Calculated properties

HSE06@PBE run on CdZnSnO4 (space group Imma) finished: computed energy gap = 2.1 eV
PBE run on ordered In0.25Ga0.75N (space group P3m1) finished: CBM effective mass = 0.10 m_e
r2SCAN run on MnCo4Ni3 (space group P-4m2) finished: mean density of states in a window of roughly ±0.2 eV centred on EF = 0.720 states/eV per atom, spin polarization ratio near the Fermi energy = -57.14 %, largest single-site spin moment (m_max) = 3.299 μ_B
PET-OMAD-S (machine-learned potential) run on Ti3Pt2CuAl6 (space group Imm2) finished: frequency of the lowest Γ-point optical mode (negative values denote imaginary frequencies) = 64.91 1/cm
PET-OMat-S (machine-learned potential) run on HfCrN2 (space group P-3m1) finished: frequency of the lowest Γ-point optical mode (negative values denote imaginary frequencies) = 143.8 1/cm
PBE run on Li4Rh2ZnPb (space group R3m) (remark: doubtful: it includes the strain energy of another functional's geometry) finished: enthalpy of formation = -0.3 eV atom⁻¹
HSE06@PBE run on Li2ClF (space group P4/mmm), uniaxial [100] strain of +3% finished: computed minimum vertical band gap = 7.901 eV
PET-OMat-S (machine-learned potential) run on ordered Cd0.5Zn0.5Se (space group P6_3mc) (remark: without LO-TO splitting) finished: maximum zone-center phonon frequency (no LO-TO splitting) = 221 1/cm
MEAM (force field) run on FeMn2 (space group P-3m1) finished: mean atomic volume = 12 Å^3/atom
LDA run on Y2NF2Br (space group P-6m2), external pressure of 1.5 GPa finished: a-axis lattice constant = 3.873 Å, lattice constant c = 15.30 Å, ρ_calc = 5.175 g/cm^3, mean NN distance = 2.341 Å, d_min(Y–first shell) = 2.236 Å, largest Y–ligand distance in the first coordination shell = 2.293 Å
HSE06@PBE run on carbon dioxide (CO2) (space group C2/c) finished: computed energy gap = 9.2 eV
PBE run on WZ indium phosphide finished: modulus of rigidity (Hill average) = 31.07 GPa, aggregate Young's modulus Y (VRH) = 79.41 GPa, single-crystal elastic constant C11 = 104.6 GPa, single-crystal elastic constant C12 = 42.33 GPa, single-crystal elastic constant C13 = 30.53 GPa; vs observed: InP (F-43m): shear modulus 34.3 GPa (isotropic average of measured elastic constants), Young's modulus 86 GPa
rev-vdW-DF2 run on AgAuB2C2 (space group P-3m1), biaxially strained by -1% in the (0001) plane finished: a-axis lattice constant = 2.729 Å, lattice constant c = 10.23 Å, ρ_calc = 8.823 g/cm^3, mean NN distance = 1.954 Å, d_min(Au–first shell) = 2.729 Å, largest Au–ligand distance in the first coordination shell = 2.729 Å
SevenNet-l3i5 (machine-learned potential) run on GeSb2SeTe3, freestanding sheet finished: enthalpy of formation = -0.2 eV atom⁻¹
PBEsol run on TaNb2N3 (space group Amm2), uniaxial [100] strain of +0.75% finished: computed energy gap = 0.0 eV
PBEsol run on lead(II) chloride (PbCl2) (space group Fm-3m), uniaxial [110] strain of -3% finished: mean atomic volume = 28 Å^3/atom; vs observed: unstrained PbCl2 (Pnma): volume 25.91 Å³/atom (diffraction)